PBEsol gives GaAlNP (space group P3m1) (+2% biaxial strain in the (0001) plane) a volume per atom of 15 A^3/atom.

MACE-MPA-0 (machine-learned potential) gives orthorhombic zirconium silicate (space group Cmmm, no. 65) a volume per atom of 11 A^3/atom. Measurements on ZrSiO4 (I41/amd) find a volume of 10.90 Å³/atom (diffraction).

PBE gives monoclinic ordered Ge0.25Si0.75C (space group Cm, no. 8) (-1% biaxial strain in the (001) plane) a volume per atom of 11 A^3/atom.

MACE-MPA-0 (machine-learned potential) gives orthorhombic ordered Mg0.5Zn0.5O (space group Amm2, no. 38) a volume per atom of 10 A^3/atom.

r²SCAN gives cubic Hf4CN3 (space group Pm-3m, no. 221) (+1% biaxial strain in the (001) plane) a volume per atom of 12 A^3/atom.

PET-OMat-S+D3(BJ) (machine-learned potential) predicts that trigonal YScAlN3 (space group P3m1, no. 156) (+0.8% uniaxial strain along [1-100]) has a volume per atom of 11 A^3/atom.

BLYP gives hexagonal silica (space group P6322, no. 182) (at 2 GPa) a volume per atom of 16 A^3/atom. In the lab, SiO2 (P3221) at ambient pressure shows a volume of 12.55 Å³/atom (diffraction).

PBE gives MnFeCo2 (space group Cmm2) a volume per atom of 11 A^3/atom.

EAM (force field) gives AgAuAl (space group R3m) (remark: doubtful: it relaxed to a cell whose proportions differ from the given one's by over 8%) a volume per atom of 17 A^3/atom.

BLYP predicts that rhombohedral IGZO (space group R3m, no. 160) (-2.4% uniaxial strain along [0001]) has a volume per atom of 13 A^3/atom.

r²SCAN gives trigonal ordered In0.5Ga0.5As (space group P3m1, no. 156) (+1.5% biaxial strain in the (11-20) plane) a volume per atom of 26 A^3/atom.

PBE gives monoclinic PtPd2NiGe4 (space group Pm, no. 6) (-3% biaxial strain in the (001) plane) a volume per atom of 16 A^3/atom.

PET-OMAD-S (machine-learned potential) predicts that hcp Nb (space group P63/mmc) has a volume per atom of 18 A^3/atom. As measured, Nb (Im-3m) has a volume of 18.07 Å³/atom (diffraction).

r2SCAN+rVV10 gives rhombohedral ScZnInO4 (space group R3m, no. 160) (-0.8% uniaxial strain along [11-20]) a volume per atom of 12 A^3/atom.

PBEsol gives body-centered cubic silver a volume per atom of 17 A^3/atom. In the lab, Ag (Fm-3m) shows a volume of 17.06 Å³/atom (diffraction).

GFN1-xTB (tight binding) predicts that tetragonal Ti5CN4 (space group I4/m, no. 87) (+0.8% biaxial strain in the (001) plane) has a volume per atom of 9 A^3/atom.

PET-OMat-S (machine-learned potential) predicts that V2O5 (space group Pmm2) has a volume per atom of 11 A^3/atom. Measurements on V2O5 (Pmmn) find a volume of 12.80 Å³/atom (292 K, diffraction).

PBE predicts that tetragonal ordered Sc0.5Ga0.5N (space group P4/mmm, no. 123) has a volume per atom of 11 A^3/atom.

PET-MAD-S 1.6 (machine-learned potential) gives rock salt sodium fluoride (space group Fm-3m, no. 225) a volume per atom of 12 A^3/atom. In experiments on it, the volume is 12.44 Å³/atom (303 K, diffraction).

PET-MAD-S 1.6 (machine-learned potential) gives Ga4P3As (space group Amm2) (at 1.5 GPa) a volume per atom of 20 A^3/atom.

PBE predicts that L10 PtPd (space group P4/mmm) (+1.5% biaxial strain in the (001) plane) has a volume per atom of 16 A^3/atom.

r²SCAN predicts that orthorhombic Sc2TiFeO6 (space group Amm2, no. 38) has a volume per atom of 16 A^3/atom.

LDA gives orthorhombic Cd2HgSTe2 (space group Imm2, no. 44) (-1.6% uniaxial strain along [001]) a volume per atom of 30 A^3/atom.

MACE-MPA-0 (machine-learned potential) gives orthorhombic niobium dioxide (space group Pbca, no. 61) (-1% biaxial strain in the (001) plane) a volume per atom of 11 A^3/atom. Experimentally, unstrained NbO2 (I41/a) has a volume of 11.72 Å³/atom (diffraction).